DFT results

r2SCAN+U run on Eu2MgIn in Fm-3m finished: divalent-to-trivalent valence transition energy = 0.86 eV per ion, relative volume decrease for the 2+ → 3+ valence transition = 14.0 %
r2SCAN run on CeRuB4 in Cmmm, No. 65 finished: D_calc = 7.49 g/cm^3, energy above the lowest-energy combination of other phases = -4 meV atom⁻¹, E_coh = 6.47 eV/atom, total density of states (TDOS) at EF = 0.44 per eV per atom
r2SCAN+rVV10 run on Hg3InBr3Cl3 in R-3, No. 148 finished: D_calc = 5.86 g/cm^3, energy above the lowest-energy combination of other phases = 92 meV atom⁻¹, E_coh = 2.11 eV/atom
r2SCAN run on LuCoGeSi in Cmcm, No. 63 finished: cell volume per atom = 16.1 Å^3/atom
r2SCAN+U run on cesium scandium molybdate in P-3m1, No. 164 finished: D_calc = 3.47 g/cm^3, energy above the lowest-energy combination of other phases = -26 meV atom⁻¹
r2SCAN+rVV10 run on VOF2 in P4/nmm finished: D_calc = 3.19 g/cm^3, energy above the lowest-energy combination of other phases = 44 meV atom⁻¹, E_coh = 5.38 eV/atom [lab value: VOF2 (phase not stated): density 3.396 g/cm³ (293 K, pycnometry)]
r2SCAN+U run on LuFeO3 in Fddd, No. 70 finished: largest local moment = 3.98 μB, μ_0M_s = 0.00 T, energy gain of the FM state over the most stable alternative spin configuration = -7 meV per magnetic atom [lab value: LuFeO3 (P63cm): ordered moment 2.84 μB (for Fe, 6 K, neutron diffraction); LuFeO3 (orthorhombically distorted perovskite, Pnma): saturation magnetisation 0.0119 T]
r2SCAN run on Os2ReO6 in P42/mnm finished: cell volume per atom = 10.8 Å^3/atom
r2SCAN run on KPdF3 in Pm-3m finished: magnetization M = 0.00 μB/atom
PBEsol run on HfIrSn in F-43m, No. 216 finished: D_calc = 13.01 g/cm^3, total density of states (TDOS) at EF = 1.32 per eV per atom
HSE06 run on ilmenite-type lithium metaarsenate finished: theoretical energy band gap = 5.91 eV
r2SCAN run on PbReO3 in Pm-3m, No. 221 finished: magnetization M = 0.00 μB/atom
r2SCAN run on C14 CaMg2 finished: magnetization M = 0.00 μB/atom
HSE06 run on silver orthovanadate in R3m, No. 160 finished: theoretical smallest direct gap = 2.59 eV
PBE run on CrN2 in P63/mmc finished: cell volume per atom = 7.9 Å^3/atom
PBEsol run on W2MnB2 in P4/mbm, No. 127 finished: cell volume per atom = 10.4 Å^3/atom [lab value: volume 10.58 Å³/atom (diffraction)]
r2SCAN+D4 run on S3Cl in P-1, No. 2 finished: cell volume per atom = 26.1 Å^3/atom
r2SCAN+rVV10 run on antimony(III) oxide in Cmc21, No. 36 finished: D_calc = 5.63 g/cm^3, energy above the lowest-energy combination of other phases = 20 meV atom⁻¹, E_coh = 4.26 eV/atom [lab value: Sb2O3 (phase not stated): cohesive energy 4.0547 eV per atom (0 K); Sb2O3 (valentinite, Pccn): density 5.829 g/cm³ (298 K, X-ray cell volume)]
r2SCAN run on CaCuGe in P63/mmc, No. 194, spin-paired calculation finished: E_f = -0.48 eV/atom
r2SCAN+U run on weberite Na2NiGaF7 finished: D_calc = 3.79 g/cm^3, energy above the lowest-energy combination of other phases = 3 meV atom⁻¹
HSE06 run on lithium lanthanum orthosilicate in I-4, No. 82 finished: magnetization M = 0.00 μB/atom
r2SCAN+rVV10 run on BiSiTe3 in R-3, No. 148 finished: D_calc = 6.12 g/cm^3, energy above the lowest-energy combination of other phases = -50 meV atom⁻¹, E_coh = 3.20 eV/atom
r2SCAN run on Cr2TeSeI in Pnma, No. 62 (remark: the magnetic order is undecided) finished: largest local moment = 3.52 μB, μ_0M_s = 0.54 T, energy gain of the FM state over the most stable alternative spin configuration = 0.5 meV per magnetic atom
r2SCAN+rVV10 run on cesium selenite in P-3m1, No. 164 finished: E_f = -1.64 eV/atom